DFT results

crystal & space group & system & theory & remark & result & measured \\
\hline
Ge$_2$SbTa & R3m, no. 160 & +2% biaxial strain in the (0001) plane & DFT (r2SCAN) & - & volume per atom 21.4 Å³ per atom & - \\
MoSe$_4$W & P$\bar{6}$m2, no. 187 & - & hybrid DFT (HSE06) & - & calculated smallest valence-to-conduction band gap at the same k-point 1.815 eV & MoSe4W (alloy, P63/mmc): smallest direct gap 1.56 eV (optical absorption at room temperature) \\
O$_8$SnTi$_2$Zr & P$\bar{4}$m2, no. 115 & - & DFT (PBEsol) & - & electron effective mass 1.16 m_e & - \\
MoSeTe & - & two-dimensional (2D) nanosheet & DFT (r2SCAN) & doubtful & ionization energy 5.70 eV & - \\